Calculated properties

According to PBE+D3(BJ), W<sub>2</sub>Mo<sub>2</sub>S<sub>3</sub>Te<sub>5</sub> (Pm) has a volume per atom of 22 A^3/atom. At the PET-OMat-S (machine-learned potential) level, InAl<sub>3</sub>N<sub>4</sub> (P3m1) (at 10 GPa) shows a volume per atom of 11 A^3/atom. According to GGA-PBE, Ag2NiSn (P4/nmm) (+3% biaxial strain in the (110) plane) has a volume per atom of 18 A^3/atom. At the GGA-PBEsol level, Hf<sub>5</sub>ZrN<sub>6</sub> (P-6m2) (at 4 GPa) shows a volume per atom of 11 A^3/atom. At the PBE+D3(BJ) level, CdTeMoO6 (P-421m) (+2% biaxial strain in the (001) plane) shows a volume per atom of 15 A^3/atom. Experiment gives unstrained CdTeMoO6 (P-421m) a volume of 14.05 Å³/atom (diffraction). At the rigid-ion Morse (force field) level, Sn<sub>3</sub>SiO<sub>8</sub> (Immm) (Imm2 order) shows a volume per atom of 11 A^3/atom. At the MS2 level, YbReMnSb<sub>2</sub> (P3m1) (at 4 GPa) shows a volume per atom of 21 A^3/atom. At the LDA level, ZnSnN<sub>2</sub> (Pca2<sub>1</sub>) shows a volume per atom of 13 A^3/atom.